| Crystal | Space group | Case | Theory | Remark | Result | observed |
|---|---|---|---|---|---|---|
| Al2PdHf | No. 123 | constrained to the HfPdGa2 lattice | r2SCAN | - | room-temperature resistivity 12.4 μΩ·cm | - |
| LaYMo2B2N2 | P4mm | - | r2SCAN | - | volume per atom 13.9 Å3/atom | - |
| VRu2Si | Fm-3m | - | vdW-DF-cx | not the ground state | net spin moment 0.20 μB/atom | - |
| Y2CaO4 | No. 63 | - | OFR2 | - | calculated bandgap 3.24 eV | - |
| Ni2ZrSi2 | No. 139 | - | MS1 | - | volume per atom 13.5 Å3/atom | volume = 13.61 Å³/atom (diffraction) |
| In2AgCa3 | No. 123 | - | HSE06 | without LO-TO splitting | top zone-centre optical mode 182 cm^-1 | - |
| MgZrIrCo | F-43m | - | PBEsol+DMFT | - | largest paramagnetic-state d-shell local moment at long times 0.234 μB; largest instantaneous d-shell moment m_inst 1.430 μB; QP mass enhancement 1.448 | - |
| IrTaTi2 | No. 131 | - | HSEsol | - | volume per atom 15.6 Å3/atom | - |
| AlB2As2Sb | No. 156 | - | HSE06 | - | volume per atom 18.1 Å3/atom | - |
| SnPbSe4O12 | P-1 | - | MACE-MPA-0 (machine-learned potential) | - | aggregate shear-wave velocity VS 1.583 km s⁻¹; θD^el 205.1 K | - |
| PtPdW | No. 63 | (100)-plane biaxial strain: +2.4% | HSEsol | - | calculated bandgap 0.00 eV | - |
| Ga5NAs4 | I-4m2 | - | GW (G0W0 from r²SCAN) | - | calculated bandgap 0.81 eV | - |
| MgNaBN2 | No. 119 | -2.25% [001] uniaxial strain | PBEsol | - | calculated bandgap 1.76 eV | - |
| Ga4BP4Sb | R3m | - | HSE12s | - | DOS within ~0.2 eV of EF 0.042 states/eV per atom | - |
| MnScKCl6 | No. 149 | - | r2SCAN | - | net spin moment 0.56 μB/atom | - |
| distrontium cuprate | No. 71 | (001)-plane biaxial strain: +1.2% | r2SCAN | - | DOS within ~0.2 eV of EF 0.113 states/eV per atom; strain-induced change in total energy 2.414 meV atom⁻¹; mean in-plane normal stress in the tension-positive convention 2.171 GPa | - |
| Sn4Ge | I4/m | - | HSEsol | doubtful: a reported test of magnetic order or of stability may not show what is said of it | DOS within ~0.4 eV of EF 0.492 states/eV per atom; highest zone-center phonon frequency of the computed cell 118.3 cm^-1 | - |
| SnCd2Ti | No. 123 | constrained to the TiAu2Sn lattice | LAK | - | DOS within ~0.2 eV of EF 0.354 states/eV per atom; avg. Fermi velocity vF 5.610 10⁵ m/s | - |
| Cr2Mo6Sc3Zr | No. 160 | - | BEEF-vdW | - | volume per atom 17.5 Å3/atom | - |
| ZnYCsSe3 | No. 63 | - | vdW-DF3-opt2 | - | volume per atom 29.4 Å3/atom | volume = 29.82 Å³/atom (153 K, diffraction) |
| SbSeCl | No. 12 | (100)-plane biaxial strain: +3% | HISS+SOC | - | calculated bandgap 1.54 eV | - |
| Ga2AlSbO7 | No. 8 | - | M06-SX | - | calculated bandgap 4.11 eV | - |
| SrRu3Ga2 | P6/mmm | - | LDA | - | DOS within ~0.2 eV of EF 1.626 states/eV per atom; highest spin moment of any atom 0.001 μB | - |
| LiTaIrIn | F-43m | - | PET-OMat-S (machine-learned potential) | without LO-TO splitting | top zone-centre optical mode 393 cm^-1 | - |
| Sr2CuInO3Se | P4/nmm | on the lattice of Sr2CuInO3S | PBEsol | - | lowest optical phonon frequency at Γ (imaginary shown as negative) -69.31 cm^-1 | - |
| Zn3Cd2S4Se | No. 160 | - | r2SCAN | - | E_form -0.88 eV per atom | - |
| CuAgP | F-43m | - | PBEsol | - | DOS within ~0.4 eV of EF 0.412 states/eV per atom; highest zone-center phonon frequency of the computed cell 296.5 cm^-1; alloy formation enthalpy from the Fm-3m parent compounds Cu2P and Ag2P 87.02 meV atom⁻¹ | - |
| CuNiBa2As2 | No. 187 | - | PBEsol | doubtful: two programs disagree under PBEsol | ρλ figure of merit for c-axis transport 433.8 10⁻¹⁶ Ω m² | - |
| Al2Cu2SeS3 | No. 5 | - | r²SCAN+D3(BJ) | - | volume per atom 18.8 Å3/atom | - |
| MoW4Ta | No. 35 | - | EAM (force field) | - | volume per atom 16.1 Å3/atom | - |
| Pd5Ta | No. 12 | - | r2SCAN | - | E_form -0.40 eV per atom | - |
| MgZr2Cu | P4mm | - | PET-MAD-S 1.6 (machine-learned potential) | without LO-TO splitting | top zone-centre optical mode 231 cm^-1 | - |